Computed values

MACE-MPA-0 (machine-learned potential) run on orthorhombic Y3Co3In [Cmcm] finished: volume = 20.2 Å³/atom
PET-OMAD-S (machine-learned potential) run on monoclinic TiSiGe [P2/c] finished: volume = 14.6 Å³/atom
DFT (PBEsol) run on cubic TiTa15 [Pm-3m] finished: density of states N(E) averaged over approximately E_F ± 0.4 eV = 1.362 states/eV per atom, G_H = 60.69 GPa, VRH Young's modulus = 165.4 GPa, elastic constant C11 = 263.0 GPa, elastic constant C12 = 168.6 GPa, elastic constant C44 = 71.85 GPa
DFT (PBEsol) run on GeTiO3 [Amm2] (remark: without LO-TO splitting) finished: highest-frequency Γ mode without LO–TO splitting = 674 cm-1
hybrid DFT (HSE06) run on rhombohedral ordered ZnS0.75Te0.25 [R3m], under an applied pressure of 4 GPa finished: volume = 21.0 Å³/atom
DFT (PBEsol) run on TiFe2B4 [Immm] (remark: doubtful) finished: density of states N(E) averaged over approximately E_F ± 0.2 eV = 0.659 states/eV per atom
r2SCAN+SOC run on tetragonal TaTi3P2 [I4mm] (remark: doubtful: the average over energy may be far from the value at the Fermi level itself, and can even change the other way) finished: density of states N(E) averaged over approximately E_F ± 0.2 eV = 0.536 states/eV per atom
MS-B86bl run on MgCuSTe [P4/mmm], at 3 GPa (remark: doubtful) finished: reflectivity R(λ = 589 nm) = 14.46 %
DFT (PBEsol) run on monoclinic Cr3NiP4 [Cm] finished: E_f = -0.58 eV atom⁻¹
DFT (r2SCAN) run on BaSr3O3 [Imm2] finished: volume = 27.8 Å³/atom
hybrid DFT (HSE06) run on tetragonal CuGaOTe [P4/nmm], in the CuAlOTe lattice finished: density of states N(E) averaged over approximately E_F ± 0.2 eV = 0.248 states/eV per atom
rVV10 run on trigonal VSn4Te10 [P-3m1], -1% strain applied along the [11-20] axis finished: density of states N(E) averaged over approximately E_F ± 0.4 eV = 0.780 states/eV per atom, spin polarization P close to the Fermi level = 20.95 %, highest spin magnetic moment among all atomic sites = 1.964 Bohr magnetons, strain energy E_s = -0.198 meV per atom, σ_uniaxial (tensile > 0) = -0.046 GPa
DFT (r2SCAN) run on tetragonal Au3PS4 [I-42m] finished: density of states N(E) averaged over approximately E_F ± 0.2 eV = 0.040 states/eV per atom
hybrid DFT (HSE06) run on NiPt3Si8 [Pm-3m], +2.4% biaxial strain in the (110) plane finished: density of states N(E) averaged over approximately E_F ± 0.4 eV = 0.236 states/eV per atom
r2SCAN+rVV10 run on tetragonal tungsten tetrachloride oxide [I4] finished: a = 8.412 angstrom, c-axis lattice parameter = 3.889 angstrom, crystallographic density D_x = 4.122 g cm⁻³, mean nearest-neighbor separation = 2.112 angstrom; vs experiment: a = 8.48, c = 3.995 Å (crystal structure determination), density 3.95 g/cm³ (tetragonal)
DFT (r2SCAN) run on Er3PbB [Pm-3m] finished: density of states N(E) averaged over approximately E_F ± 0.2 eV = 1.661 states/eV per atom, spin polarization P close to the Fermi level = -87.27 %, highest spin magnetic moment among all atomic sites = 2.859 Bohr magnetons